Crystal; Symmetry; Case; experiment; Functional; Remark; Result
Cr4 N5 Zr1; R-3m, #166; -; -; AM05; -; calculated band gap 0.00 eV
rock-salt SnAs; Fm-3m; -; -; PBE; -; volume 25.0 Å³ per atom
Hf1 N1; P6_3/mmc, #194; -; -; PET-MAD-S 1.6 (machine-learned potential); without LO-TO splitting; highest zone-center phonon 632 cm⁻¹
MgBr2; -; sheet; -; r²SCAN; -; electron affinity 2.49 eV
O2 Si1; P6_522, #179; +0.75% uniaxial strain along [0001]; unstrained O2 Si1 (P3121): volume 12.56 Å³/atom (diffraction); PET-MAD-S 1.6 (machine-learned potential); -; volume 18.0 Å³ per atom
SnPtCo2O4; C2/m; +1.6% biaxial strain in the (001) plane; -; PBEsol; doubtful; energy relative to the unstrained cell 5.814 meV/atom
Ru5Cu2Al3; P2/m; at 5 GPa; -; PBEsol; -; density of states within about 0.2 eV of the Fermi level 1.010 states/eV per atom
In6P2As3Sb; P3m1; +3% biaxial strain in the (0001) plane; -; PET-OMAD-S (machine-learned potential); -; "energy relative to the unstrained cell 9.770 meV/atom; mean in-plane stress, positive in tension 2.217 GPa"
Hf5 N6 Ta1; Amm2, #38; -0.8% biaxial strain in the (001) plane; -; PBE; -; "lattice constant a 5.416 Å; lattice constant b 3.093 Å; lattice constant c 16.29 Å; density 14.09 g/cm³; mean distance to the nearest neighbour 2.237 Å; shortest distance from Hf to its first shell of neighbours 2.242 Å"
Cs2 Mn4 O7 Zn2; P4_2/mnm, #136; -; -; r²SCAN; -; magnetic moment 0.00 μB per atom
antiperovskite La3AlC; -; -1.5% biaxial strain in the (001) plane; -; PET-MAD-S 1.6 (machine-learned potential); -; volume 27.1 Å³ per atom
rock-salt LaAs; Fm-3m; +1% uniaxial strain along [111], other dimensions held; -; rSCAN; -; "energy relative to the unstrained cell 0.961 meV/atom; uniaxial stress, positive in tension 1.125 GPa"
Se4 Sn1 Ti1; P-3m1, #164; -; -; PBE+D3(BJ); -; formation energy -0.71 eV per atom
Cu2 S4 Sn1 Zn1; I-4, #82; -0.8% uniaxial strain along [001]; unstrained Cu2 S4 Sn1 Zn1 (tetragonal, I-4): a = 5.427 Å, density 4.49 g/cm³; PBE; -; "lattice constant a 5.486 Å; lattice constant c 10.85 Å; density 4.469 g/cm³; mean distance to the nearest neighbour 2.343 Å; shortest distance from Zn to its first shell of neighbours 2.366 Å; longest distance from Zn to its first shell of neighbours 2.366 Å"
Mg2 S2 Sb1; P6_3/mmc, #194; -; -; r2SCAN+D4; doubtful; density of states within about 0.2 eV of the Fermi level 0.855 states/eV per atom
Co1 Hf2; Fm-3m, #225; -; -; PBE; -; lowest optical phonon at the zone centre (negative if imaginary) 153.5 cm⁻¹